We ran HSE06 on BaZn2Sn3 (space group P6/mmm) (remark: doubtful: it includes the strain energy of another functional's geometry) and found that its E_form is -0.21 eV/atom.
When AlGa4PN3Sb (space group Cm) is calculated with r2SCAN+SOC (remark: doubtful: it includes the strain energy of another functional's geometry), the enthalpy of mixing ΔH_mix from the Imm2 end members Ga4AlP4Sb and Ga4AlN4Sb is 94.93 meV/atom.
When PtFe4Cr (space group F-43m) is calculated with HSE06, the lowest optical phonon frequency at Γ (imaginary shown as negative) is 39.50 1/cm.
We ran HISS+SOC on WH (space group P63/mmc) and found that its average volume per atom is 8.6 Å³/atom.
When B3Sb2P (space group Cmc21) is calculated with r2SCAN, the average volume per atom is 15.6 Å³/atom.
We ran LDA (VWN) on AuPd3 (space group I4/mmm) and found that its density of states N(E) averaged over approximately EF ± 0.2 eV is 1.661 states/eV per atom and its mean magnitude of the group velocity on the Fermi surface is 2.358 10⁵ m/s.
When L10 MnIr (shear strain of +1.8% between the [110] and [001] directions) is calculated with LDA, the density of states N(E) averaged over approximately EF ± 0.4 eV is 1.086 states/eV per atom, the maximum spin magnetic moment on a single atom is 2.226 μ_B, the total energy per atom referenced to zero strain is 3.312 meV/atom and the stress in shear is 4.803 GPa.
We ran r2SCAN on ZnLaMg4 (space group P4/mmm) and found that its E_form is -0.07 eV/atom.
When PdZrGe (space group P-62m) is calculated with PBEsol, the E_form is -0.95 eV/atom.
We ran DD-r2SCANH on WAlO4 (space group C2/m) and found that its theoretical Eg^dir is 2.905 eV.
When Al4SiGe3P4 (space group Cm) is calculated with r2SCAN, the lowest optical phonon frequency at Γ (imaginary shown as negative) is 73.45 1/cm.
When AlBP2 (space group P3m1) is calculated with HSE06, the theoretical energy band gap is 1.25 eV.
When Cd4Zn2SeTe5 (space group P3m1) is calculated with PET-MAD-S 1.6 (machine-learned potential) (remark: without LO-TO splitting), the ω_max(Γ) is 215 1/cm.
We ran HSE06 on Al2S3 (space group Pbcn) (on the lattice of Ga2S3) and found that its lowest optical phonon frequency at Γ (imaginary shown as negative) is 110.4 1/cm.
When Al2B (space group P-3m1) is calculated with MS0, the density of states N(E) averaged over approximately EF ± 0.2 eV is 0.257 states/eV per atom.
We ran r2SCAN on Ge3Si11 (space group I-4m2) and found that its E_form is 0.01 eV/atom.
We ran PBEsol on VSi2 (space group P6222) (on the lattice of HfSi2) and found that its density of states N(E) averaged over approximately EF ± 0.2 eV is 0.688 states/eV per atom.
When InGa4Sb5 (space group Imm2) (on the lattice of InAl4Sb5) is calculated with r2SCAN (remark: doubtful: the gap is so narrow that the bands may be crossed or inverted), the theoretical energy band gap is 0.13 eV.
When CuAg3Cl4 (space group I-42m) (under biaxial strain of +3.6% in the (100) plane, other dimensions fixed) is calculated with HSE06, the theoretical Eg^dir is 2.142 eV, the total energy per atom referenced to zero strain is 13.05 meV/atom and the direction-averaged in-plane stress σip (positive for tension) is 2.095 GPa.
When Pt8CuCo (space group Cmmm) is calculated with HSE06, the net magnetic moment μ is 0.56 Bohr magnetons per atom.
We ran HSE06 on CoMn7 (space group Fm-3m) (on the lattice of CoNi7) and found that its net magnetic moment μ is 3.43 Bohr magnetons per atom.
Measurements on Ga2AlN3 (alloy, P63mc) find a band gap of 4.09 eV (film, photoluminescence peak). We ran HSE06 on Ga2AlN3 (space group Imm2) and found that its theoretical Eg^dir is 3.774 eV.
When MnFe2Pb3 (space group Cmmm) is calculated with HSE03, the average volume per atom is 22.4 Å³/atom.
We ran r2SCAN on HgPb2STe2 (space group Imm2) and found that its E_form is -0.33 eV/atom.